With DFT (PBEsol), we obtain for CuPt-ordered Ga$_{2}$AsSb in R3m, No. 160 (+2.4% biaxial strain in the (11-20) plane) a density of states within about 0.2 eV of the Fermi level of 0.038 states/eV per atom, an energy relative to the unstrained cell of 10.62 meV/atom and a mean in-plane stress, positive in tension of 2.772 GPa.

Calculations on CrMn$_{2}$Te$_{3}$ in C2/m, No. 12 with DFT (PBEsol) yield a net magnetic moment of 0.11 μB per atom.

Calculations on GaAl2PAs2 in I-4m2 (+3% biaxial strain in the (001) plane) with DFT (PBE) (remark: without LO-TO splitting) yield a highest zone-center phonon frequency of 384 cm⁻¹.

Calculations on LaLuCO in R3m, No. 160 (-1.5% uniaxial strain along [0001]) with DFT (PBEsol) yield a volume of 15.9 Å³ per atom.

With GW (G0W0@LDA), we obtain for KSr$_{2}$AsCl$_{2}$ in P$\bar{6}$m2, No. 187 a calculated smallest direct gap of 0.886 eV.

Calculations on K$_{2}$CuBiBr$_{6}$ in Fm$\bar{3}$m, No. 225 (at 4 GPa) with DFT (PBE) yield a lowest optical phonon at the zone centre (negative if imaginary) of -52.18 cm⁻¹.

Calculations on Ga3Al2Sb5 in Imm2 with DFT (r2SCAN) yield a volume of 29.2 Å³ per atom.

With DFT (LDA), we obtain for CdSnO$_{2}$ in P4mm, No. 99 a calculated band gap of 0.32 eV.

With DFT (PBE), we obtain for In$_{3}$PSb$_{2}$ in I$\bar{4}$m2, No. 119 (+1.5% biaxial strain in the (001) plane, other dimensions held) a lowest optical phonon at the zone centre (negative if imaginary) of 38.08 cm⁻¹.

With DFT (r2SCAN), we obtain for an ultrathin sheet of In$_{2}$TeSe (+1% uniaxial strain in its plane, at right angles to a shortest lattice vector) (remark: doubtful) an ionization potential of 5.67 eV.

Calculations on Te3MoO12 in P4mm (on the lattice of W3MoO12) with DFT (r2SCAN) yield a mean distance to the nearest neighbour of 1.863 Å and a mean distance from the Te site to its 5 nearest neighbours of 1.887 Å.

Calculations on YGe$_{2}$TaO$_{6}$ in Fm$\bar{3}$m, No. 225 with vdW-DF-C09 (remark: doubtful) yield a hole mass (harmonic mean over directions) of 1.712 m_e.

With DFT (r2SCAN), we obtain for Sr$_{3}$Fe$_{2}$O$_{5}$ in Immm, No. 71 a density of states within about 0.2 eV of the Fermi level of 0.248 states/eV per atom, a spin polarisation near the Fermi level of -43.90 % and a largest spin moment on one atom of 2.901 μB. In experiments on it, the ordered moment is 2.76 μB (for Fe, 1.4 K, neutron powder diffraction).

With DFT (PBE), we obtain for germanium(II) fluoride in Pnma, No. 62 a lowest optical phonon at the zone centre (negative if imaginary) of -100.4 cm⁻¹.

With PBE+D3(BJ), we obtain for KPb2PCl2 in P-6m2 an elastic constant C13 of 22.97 GPa, an elastic constant C33 of 68.14 GPa and an elastic constant C44 of 20.21 GPa.

Calculations on AlInN$_{2}$ in Pmma, No. 51 with DFT (LDA) (remark: doubtful: it includes the strain energy of another functional's geometry) yield a formation energy of -0.37 eV per atom.

Calculations on α-tungstic oxide in P4/ncc, No. 130 with GLLB-SC (remark: doubtful) yield a mean electron effective mass of 0.42 electron masses. Experiment gives WO3 (P21/c) an electron mass of 0.9 m_e (298 K, approximate value).

With DFT (PBEsol), we obtain for Ga$_{3}$As$_{2}$Sb in I$\bar{4}$m2, No. 119 (remark: doubtful: the k-mesh, or the interpolation on it, may be too coarse) a shear modulus (Hill average) of 35.16 GPa, a Young's modulus (Hill average) of 87.97 GPa, an elastic constant C11 of 111.7 GPa, an elastic constant C12 of 25.35 GPa, an elastic constant C13 of 41.01 GPa and an elastic constant C33 of 92.28 GPa.

With PET-OMat-S (machine-learned potential), we obtain for FePt$_{9}$ in P$\bar{6}$m2, No. 187 (remark: without LO-TO splitting) a highest zone-center phonon frequency of 270 cm⁻¹.

Calculations on K$_{4}$Cd$_{2}$CS$_{2}$ in P4/mmm, No. 123 (at 0.5 GPa) with DFT (r2SCAN) yield a density of states within about 0.2 eV of the Fermi level of 0.455 states/eV per atom.

With MACE-MPA-0 (machine-learned potential), we obtain for In$_{3}$GaS$_{4}$ in Cmmm, No. 65 a volume of 22.4 Å³ per atom.

With LAK, we obtain for Ba$_{2}$TiSnO$_{6}$ in P4/mmm, No. 123 (-3% biaxial strain in the (001) plane) a calculated band gap of 3.27 eV.

With EAM (force field), we obtain for FeCo$_{2}$Ni in Cmmm, No. 65 a volume of 11.2 Å³ per atom.

With DFT (LDA), we obtain for AgLaO2 in R-3m (remark: doubtful) a hole mass (harmonic mean over directions) of 0.956 m_e.